formula, space group, system, theory, remark, result, observed
hexagonal La2O3, P-3m1, -, PET-OMAD-S (machine-learned potential), doubtful: it relaxed to a cell whose proportions differ from the given one's by over 8%, modulus of rigidity (Hill average) 94.06 GPa; Hill Young's modulus EH 233.0 GPa; elastic tensor component C11 346.2 GPa; elastic tensor component C12 68.60 GPa; elastic tensor component C13 92.08 GPa; elastic tensor component C33 184.7 GPa, -
Sc4Ag3Rh, Im-3m, -, PET-OMAD-S (machine-learned potential), -, modulus of rigidity (Hill average) 37.83 GPa; Hill Young's modulus EH 100.7 GPa; highest zone-center phonon frequency of the computed cell 243.8 cm-1; mixing energy relative to ScRh and ScAg in the Pm-3m structure 32.75 meV per atom; νH 0.331; isotropic aggregate VP 4.676 km s⁻¹, -
NiCuAl, I4mm, -, MACE-MPA-0 (machine-learned potential), -, modulus of rigidity (Hill average) 37.60 GPa; Hill Young's modulus EH 103.8 GPa; elastic tensor component C11 149.1 GPa; elastic tensor component C12 147.1 GPa; elastic tensor component C13 128.9 GPa; elastic tensor component C33 203.2 GPa, -
MgO, Fm-3m, -, PET-OMAD-S (machine-learned potential), -, modulus of rigidity (Hill average) 126.8 GPa; Hill Young's modulus EH 302.3 GPa; elastic tensor component C11 295.9 GPa; elastic tensor component C12 97.24 GPa; elastic tensor component C44 149.3 GPa; νH 0.192, "shear modulus 132 GPa (298 K), Young's modulus 303.4 GPa (ceramic), C11 297.1 GPa (rocksalt, single crystal, Brillouin scattering), C12 96.5 GPa (rock salt, single crystal, 293 K), C44 156 GPa (cubic, single crystal, 298 K), Poisson's ratio 0.18 (295 K, Voigt-Reuss-Hill average of measured elastic constants)"
rutile-type IrO2, -, -, PET-OMAD-S (machine-learned potential), -, modulus of rigidity (Hill average) 100.2 GPa; Hill Young's modulus EH 269.3 GPa; elastic tensor component C11 322.1 GPa; elastic tensor component C12 275.6 GPa; elastic tensor component C13 202.6 GPa; elastic tensor component C33 624.1 GPa, -
sphalerite (ZnS), -, at 5 GPa, PBEsol, -, modulus of rigidity (Hill average) 33.78 GPa; Hill Young's modulus EH 91.14 GPa; elastic tensor component C11 126.7 GPa; elastic tensor component C12 87.43 GPa; elastic tensor component C44 48.56 GPa, "ZnS (F-43m) at ambient pressure: shear modulus 30.9 GPa (isotropic average of measured elastic constants); ZnS (cubic, F-43m) at ambient pressure: C44 46.13 GPa (single crystal, 298 K, constant E); ZnS (zinc blende, F-43m) at ambient pressure: C11 98.1 GPa, C12 62.7 GPa; ZnS (zincblende, F-43m) at ambient pressure: Young's modulus 75 GPa"
ScCu2Ga, Fm-3m, on the lattice of ScNi2Ga, PET-OMAD-S (machine-learned potential), -, modulus of rigidity (Hill average) 49.30 GPa; Hill Young's modulus EH 133.0 GPa; elastic tensor component C11 177.4 GPa; elastic tensor component C12 131.1 GPa; elastic tensor component C44 81.21 GPa; νH 0.349, -
CdSc2Se4, #82, -, PBEsol, -, modulus of rigidity (Hill average) 7.99 GPa; Hill Young's modulus EH 21.42 GPa; elastic tensor component C11 28.11 GPa; elastic tensor component C12 18.79 GPa; elastic tensor component C13 19.57 GPa, -
NaCl-type RbI, -, at 2 GPa, PET-OMAD-S (machine-learned potential), -, modulus of rigidity (Hill average) 6.10 GPa; Hill Young's modulus EH 16.69 GPa; elastic tensor component C11 52.11 GPa; elastic tensor component C12 5.37 GPa; elastic tensor component C44 1.29 GPa; νH 0.367, "RbI (Fm-3m) at ambient pressure: shear modulus 5 GPa, C12 3.7 GPa (295 K), C44 2.8 GPa (295 K), Poisson's ratio 0.303 (isotropic average of measured elastic constants); RbI (NaCl structure, Fm-3m) at ambient pressure: Young's modulus 13.04 GPa (polycrystal, 298 K, Voigt-Reuss-Hill average of single-crystal constants, from single-crystal elastic constants); RbI (cubic, Fm-3m) at ambient pressure: C11 26.5 GPa (single crystal, 260 K)"
ZrVWC2, #160, -, PET-OMat-S (machine-learned potential), -, modulus of rigidity (Hill average) 116.1 GPa; Hill Young's modulus EH 296.2 GPa; elastic tensor component C11 393.0 GPa; elastic tensor component C12 107.9 GPa; elastic tensor component C13 146.2 GPa; elastic tensor component C33 392.5 GPa, -
CdPdF6, #148, -, PBEsol, -, modulus of rigidity (Hill average) 16.50 GPa; Hill Young's modulus EH 41.66 GPa; elastic tensor component C11 44.59 GPa; elastic tensor component C12 9.61 GPa; elastic tensor component C13 28.04 GPa, -
InN, -, +4.5% biaxial strain in the (0001) plane, PBEsol, -, modulus of rigidity (Hill average) 52.41 GPa; Hill Young's modulus EH 134.2 GPa; elastic tensor component C11 180.2 GPa; elastic tensor component C12 67.96 GPa; elastic tensor component C13 70.82 GPa; elastic tensor component C33 143.1 GPa, "InN (P63mc): C11 225 GPa (film, grazing-incidence inelastic x-ray scattering), C13 108 GPa (film, grazing-incidence inelastic x-ray scattering), C33 265 GPa (film, grazing-incidence inelastic x-ray scattering); unstrained InN (wurtzite, P63mc): C12 104 GPa (300 K)"